| Compound | Symmetry | Method | Atomic volume [A^3/atom] | experimental value |
|---|---|---|---|---|
| Rb4BeP2 | C2/m | r2SCAN+rVV10 | 32.0 | - |
| LiCrV2O6 | C2/c | PBE | 11.2 | - |
| NaCrTi2O6 | Cmmm | r2SCAN+U | 11.0 | - |
| UMn2 | C2/m | r²SCAN | 17.4 | UMn2 (Fd-3m): volume 15.28 Å³/atom (diffraction) |
| LaSmSb | I4/mmm | r²SCAN | 32.0 | - |
| Nb6Si2B | P-62m | r²SCAN | 15.6 | - |
| CsLi3(N3)4 | C2 | r²SCAN | 15.4 | - |
| NiH2 | I41/amd | r²SCAN | 6.9 | - |
| Sr2MnRuO6 | I4/m | r2SCAN+U | 12.0 | - |
| ZnCoS2 | P3m1 | r²SCAN | 18.9 | - |
| Tl2TiBr6 | P4/mnc | r2SCAN+rVV10 | 29.7 | - |
| Rb2PtI6 | Fm-3m | r2SCAN+rVV10 | 38.8 | volume 39.20 Å³/atom (diffraction) |